When cubic Laves phase LaRu₂ is calculated with optB86b-vdW, the La spin moment is 0.00 Bohr magnetons and the Ru spin moment is 0.00 Bohr magnetons.
When α-TiPt is calculated with AM05, the a-axis lattice constant is 4.564 angstrom, the b is 2.737 angstrom and the lattice constant c is 4.818 angstrom. As measured, it has a = 4.592, b = 2.761, c = 4.838 Å (powder, on the paper's own axes).
When CrCl₂ [Pnnm, orthorhombic] is calculated with vdW-DF-cx, the Cr spin moment is 3.29 Bohr magnetons. In the lab, it shows an ordered moment of 3.86 μB (distorted rutile, for Cr).
When P₂Se₅ [P2₁/c, monoclinic] is calculated with AM05, the a-axis lattice constant is 7.074 angstrom, the b is 22.320 angstrom, the lattice constant c is 6.012 angstrom and the β angle is 114.15 degrees.
When spinel CdCr₂S₄ is calculated with B3LYP, the electronic contribution to the dielectric constant is 7.44. In the lab, CdCr2S4 (Fd-3m) shows an electronic permittivity of 7.84 (295 K, infrared reflectance).
When CrCl3 [C2/m] is calculated with HSE06+D3 (remark: D3 may have made this false), the Cr spin moment is 2.74 Bohr magnetons. As measured, CrCl3 (hexagonal) has an ordered moment of 2.7 μB (for Cr, neutron diffraction).
When calcite (CaCO₃) is calculated with HSEsol, the G (polycrystalline average) is 34.8 GPa, the orientation-averaged Young's modulus is 91.8 GPa, the Poisson coefficient ν in the isotropic approximation is 0.319, the elastic stiffness constant C11 is 164 GPa, the elastic stiffness constant C12 is 66.5 GPa and the elastic stiffness constant C13 is 61.4 GPa. When CaCO3 (R-3c) is measured, the shear modulus is 30.7 GPa (calcite), the Young's modulus is 85 GPa (calcite), the Poisson's ratio is 0.32 (calcite, isotropic polycrystalline average), the C11 is 147.97 GPa (calcite, single crystal, 298 K), the C12 is 57.1 GPa (calcite, single crystal, 298 K) and the C13 is 51.1 GPa (calcite).
When YAG (Y₃Al₅O₁₂) [Ia3̄d, cubic] is calculated with r2SCAN+D3 (remark: of the electrons alone, at long wavelengths), the optical refractive index is 1.84 and the refractive index anisotropy (Δn) is 0.000. Experimentally, it has a refractive index of 1.823 (garnet, at 1064 nm).